First-principles data

GaAl$_{2}$N$_{2}$As (P3m1), (10-10) biaxial strain, ε$_{∥}$ = +1.5%, ε$_{⊥}$ = 0 by hybrid DFT (HSE06) -> theoretical bandgap energy 0.00 eV
TiS$_{2}$O$_{6}$ (P-3m1), cell parameters taken from ZrS$_{2}$O$_{6}$ by r2SCAN+D3(BJ) -> theoretical bandgap energy 1.87 eV
Ge$_{3}$SbO$_{4}$F$_{3}$ (P1), cell parameters taken from Ge$_{3}$PO$_{4}$F$_{3}$ by evGW@r2SCAN -> theoretical bandgap energy 4.96 eV
CsAuSe$_{2}$ (P4/mbm), P = 1.5 GPa by GW (G0W0@r2SCAN) -> theoretical bandgap energy 2.12 eV
As2SO2 (P1) by GW (G0W0@HSE06) -> theoretical bandgap energy 4.49 eV
CrPt12Zn3 (P4/mmm), -0.5% biaxial strain in the (001) plane by hybrid DFT (HSE06) -> theoretical bandgap energy 0.00 eV
Bi3Se3O2 (I4/mmm), at 2 GPa by GAM -> theoretical bandgap energy 0.42 eV
Tl2GeSe3 (P-1), +1.5% biaxial strain in the (001) plane, other dimensions held by DFT (r2SCAN) -> theoretical bandgap energy 1.46 eV [measured: unstrained Tl2GeSe3 (triclinic, P-1): band gap 1.7 eV]
Fr$_{2}$AsOF$_{5}$ (I4mm), P = 1.5 GPa by B3LYP -> theoretical bandgap energy 5.38 eV
Cr$_{2}$Cu$_{3}$Ge (P6$_{3}$/mmc) by WC (remark: not the ground state) -> theoretical bandgap energy 0.00 eV
TiPdGe (P-62m), +2.4% uniaxial strain along [0001] by hybrid DFT (HSE06) -> theoretical bandgap energy 0.00 eV
Nb$_{3}$CrC$_{2}$N$_{2}$ (P3m1) by MS-B86bl -> theoretical bandgap energy 0.00 eV
Ba$_{2}$CoZnO$_{2}$S$_{2}$ (P3m1) by hybrid DFT (HSE06) -> theoretical bandgap energy 2.79 eV
beta-wolfram, uniaxial [110] strain of -1.5% by DFT (LDA) -> theoretical bandgap energy 0.00 eV [measured: unstrained W (β, Pm-3n): band gap 0 eV (a metal, no gap)]
LaScNb$_{2}$Si$_{2}$ (Ima2) by r2SCAN+SOC -> theoretical bandgap energy 0.00 eV
LuFeSi (Pnma) by PBEsol+DMFT -> theoretical bandgap energy 0.00 eV
Sr$_{2}$SnSb$_{2}$ (Immm), cell parameters taken from Sr$_{2}$SnBi$_{2}$ by BLYP -> theoretical bandgap energy 0.00 eV
CaTiN$_{2}$ (Pmmn) by DD-r2SCANH -> theoretical bandgap energy 1.75 eV
Ru$_{2}$CoPt$_{4}$Al (P4/mmm) by hybrid DFT (HSE06) (remark: not the ground state) -> theoretical bandgap energy 0.00 eV
Pb2HgS2Cl2 (C2/m) by WC -> theoretical bandgap energy 2.01 eV
Ru$_{4}$CoPtAl$_{6}$ (P4/mmm) by DFT (r2SCAN) -> theoretical bandgap energy 0.00 eV
rutile tantalum(IV) oxide, -3.6% (110) biaxial strain by TPSS -> theoretical bandgap energy 0.00 eV [measured: TaO2 (P42/mnm): band gap 0.3 eV (film, spectroscopic ellipsometry)]
Pt$_{5}$SnSb (P4/mmm), P = 12 GPa by rSCAN -> theoretical bandgap energy 0.00 eV
NaLiBeGeSe$_{4}$ (I-4), uniaxial strain ∥ [001]: +1%, transverse dimensions constant by vdW-DF3-opt1 -> theoretical bandgap energy 2.08 eV
Ba$_{3}$SrMg$_{2}$Si$_{4}$O$_{14}$ (Cm) by hybrid DFT (HSE06) -> theoretical bandgap energy 6.29 eV
Cu$_{3}$S$_{2}$Se (R3m) by r2SCAN+SOC -> theoretical bandgap energy 0.00 eV
C6Cl6 (P21/c), +1% biaxial strain in the (100) plane, other dimensions held by rVV10 -> theoretical bandgap energy 3.06 eV
Ru2NiAl3 (P4/mmm), -0.8% uniaxial strain along [001] by vdW-DF2 -> theoretical bandgap energy 0.00 eV
C$_{3}$H$_{3}$BrN$_{2}$S$_{3}$ (P2$_{1}$/m) by PBEsol0 -> theoretical bandgap energy 2.96 eV
ordered In$_{0.75}$Ga$_{0.25}$S (Cm), -2% (100) biaxial strain by TPSSh -> theoretical bandgap energy 1.99 eV
magnesium dicarbide (C2/m) by hybrid DFT (HSE06) -> theoretical bandgap energy 3.63 eV
Ag2InSn (P21/m) by hybrid DFT (HSE06) (remark: doubtful: it relaxed to a cell whose proportions differ from the given one's by over 8%) -> theoretical bandgap energy 0.00 eV